MACE-MPA-0 (machine-learned potential) run on Y2TaNbO8 (P-4m2), 1 + 1 superlattice finished: mean atomic volume = 15 Å³ per atom
PET-OMat-S (machine-learned potential) run on B2 CuPd, 1 + 1 superlattice finished: mean atomic volume = 14 Å³ per atom [experiment: CuPd (Pm-3m): volume 13.34 Å³/atom (diffraction)]
r2SCAN meta-GGA run on A15 Nb3Sn (remark: doubtful) finished: DOS near EF (about ±0.4 eV) = 1.027 states/eV per atom
PBE+D3(BJ) run on HfZrS2Se2 (P3m1), 1 + 1 superlattice finished: stiffness matrix element C44 = 13.19 GPa